According to r2SCAN meta-GGA, Ga substituting for Cd (site 1 of 4) in Mg3Cd4S6Se in Cm (1 in 8) has a lattice constant a of 13.61 Å, a lattice constant b of 4.123 Å, a lattice constant c of 12.32 Å, a mean distance from the doped site to its 4 nearest neighbours of 2.481 Å and a change in volume per atom of -0.200 %.
According to r2SCAN meta-GGA, Cd2SnO4 in Pbam has a lattice constant a of 5.588 Å, a lattice constant b of 9.934 Å and a lattice constant c of 3.200 Å. When it is measured, a = 5.546, b = 9.888, c = 3.193 Å (diffraction, on the paper's own axes).
According to r2SCAN meta-GGA, Cl substituting for P in Ti5SbP2 in I4/mcm (12.5% Cl) has a lattice constant a of 6.574 Å, a lattice constant c of 11.76 Å, a mean distance from the doped site to its 9 nearest neighbours of 2.611 Å and a change in volume per atom of 0.345 %.
According to r2SCAN meta-GGA, cesium-site strontium (SrCs) in CsCaHF2 in P4/mmm (1-in-8 replacement) has a lattice constant a of 4.509 Å, a lattice constant c of 4.517 Å, a mean distance from the doped site to its 12 nearest neighbours of 2.948 Å and a change in volume per atom of -1.578 %.
At the r2SCAN meta-GGA level, NiRh2Al3 in P-3m1 shows a lattice constant a of 4.167 Å and a lattice constant c of 5.118 Å.
According to r2SCAN meta-GGA, As substituting for Se in MgIn2Se4 in P-42m (1 in 16) has a lattice constant a of 5.819 Å, a lattice constant c of 5.979 Å, a mean distance from the doped site to its 3 nearest neighbours of 2.614 Å and a change in volume per atom of 0.716 %.
At the r2SCAN meta-GGA level, tin-site zinc (ZnSn) in SrCaNi4Sn2 in P-6m2 (25% Zn-doped) shows a lattice constant a of 4.292 Å, a lattice constant c of 10.11 Å, a mean distance from the doped site to its 6 nearest neighbours of 2.491 Å and a change in volume per atom of -2.288 %.
At the r2SCAN meta-GGA level, carbon-site phosphorus (PC) (next to 6 Ti) in HfTi4C2N3 in R3m (1-in-8 replacement) shows a lattice constant a of 3.099 Å, a lattice constant c of 37.74 Å, a mean distance from the doped site to its 6 nearest neighbours of 2.320 Å and a change in volume per atom of 2.545 %.
At the HSE06 hybrid DFT level, iodine-site bromine (BrI) (4-fold site) in CsYbI3 in Pnma (1-in-24 replacement) (remark: doubtful) shows a lattice constant a of 8.847 Å, a lattice constant b of 12.28 Å, a lattice constant c of 8.634 Å and a mean distance from the doped site to its 2 nearest neighbours of 2.976 Å.
According to r2SCAN meta-GGA, indium-site lead (PbIn) (site 2 of 3) in InGaN2 in Amm2 (1-in-8 replacement) has a lattice constant a of 3.356 Å, a lattice constant b of 13.54 Å, a lattice constant c of 9.529 Å, a mean distance from the doped site to its 4 nearest neighbours of 2.225 Å and a change in volume per atom of 1.440 %.
At the r2SCAN meta-GGA level, nitrogen-site arsenic (AsN) (site 1 of 6) in Ta3Nb4CN6 in P3m1 (4.17% As-doped) shows a lattice constant a of 2.981 Å, a lattice constant c of 20.30 Å, a mean distance from the doped site to its 6 nearest neighbours of 2.384 Å and a change in volume per atom of 2.268 %.
According to r2SCAN meta-GGA, magnesium-site indium (InMg) (14-fold site) in Mg4Zn3 in P6/mmm (1-in-24 replacement) has a lattice constant a of 5.146 Å, a lattice constant c of 5.595 Å, a mean distance from the doped site to its 14 nearest neighbours of 3.098 Å and a change in volume per atom of 0.395 %.
At the r2SCAN meta-GGA level, germanium-site indium (InGe) in SnCoGe in F-43m (1-in-8 replacement) shows a lattice constant a of 5.924 Å, a mean distance from the doped site to its 4 nearest neighbours of 2.648 Å and a change in volume per atom of 1.681 %.
According to r2SCAN meta-GGA, indium-site zinc (ZnIn) in D019 Ti3In in P6_3/mmc (1-in-6 replacement) has a lattice constant a of 5.862 Å, a lattice constant c of 4.756 Å, a mean distance from the doped site to its 12 nearest neighbours of 2.881 Å and a change in volume per atom of -1.585 %.
According to GGA-PBEsol, CaO4 in P2/m has a lattice constant a of 3.203 Å, a lattice constant b of 3.216 Å, a lattice constant c of 6.165 Å, a density of 2.741 g/cm³, a mean distance to the nearest neighbour of 1.569 Å and a β of the conventional cell of 96.78 °.
At the r2SCAN meta-GGA level, platinum-site silver (AgPt) in A15 Mo3Pt (1-in-8 replacement) shows a lattice constant a of 4.988 Å, a mean distance from the doped site to its 12 nearest neighbours of 2.799 Å and a change in volume per atom of 0.226 %.
At the r2SCAN meta-GGA level, ZrTiSi2Se2 in P4mm shows a lattice constant a of 3.519 Å and a lattice constant c of 8.677 Å.
According to r2SCAN meta-GGA, Cu3NbSe3Te in R3m has a lattice constant a of 8.192 Å and a lattice constant c of 9.769 Å.
At the r2SCAN meta-GGA level, selenium-site oxygen (OSe) in Ga2SSeTe in Cm (1-in-6 replacement) shows a lattice constant a of 12.65 Å, a lattice constant b of 3.923 Å, a lattice constant c of 5.810 Å, a mean distance from the doped site to its 2 nearest neighbours of 1.791 Å and a change in volume per atom of -1.271 %.
At the r2SCAN meta-GGA level, hafnium-site indium (InHf) (site 1 of 3) in Hf3SnO8 in P2 (1-in-6 replacement) shows a lattice constant a of 4.890 Å, a lattice constant b of 5.755 Å, a lattice constant c of 5.248 Å, a mean distance from the doped site to its 6 nearest neighbours of 2.168 Å and a change in volume per atom of 1.226 %.
At the r2SCAN meta-GGA level, La5AuSn2 in Pbam shows a lattice constant a of 8.362 Å, a lattice constant b of 13.02 Å and a lattice constant c of 4.880 Å.
At the r2SCAN meta-GGA level, Be substituting for B in In2AlBSb4 in Pmm2 (1 in 4) shows a lattice constant a of 4.309 Å, a lattice constant b of 8.662 Å, a lattice constant c of 6.254 Å, a mean distance from the doped site to its 4 nearest neighbours of 2.536 Å and a change in volume per atom of 0.722 %.
According to r2SCAN meta-GGA, TiRh in P4/mmm has a lattice constant a of 2.948 Å, a lattice constant c of 3.400 Å, a density of 8.474 g/cm³, a mean distance to the nearest neighbour of 2.690 Å and a mean distance from Ti to its 12 nearest neighbours of 2.776 Å. In the lab, TiRh (P4/mmm) shows a = 4.173 Å (CuAu type). In the lab, TiRh (phase not stated) shows a density of 8.31 g/cm³.
According to r2SCAN meta-GGA, MgTi4O8 in F-43m has a lattice constant a of 8.420 Å, a density of 3.825 g/cm³, a mean distance to the nearest neighbour of 1.968 Å and a shortest distance between two atoms of 1.955 Å.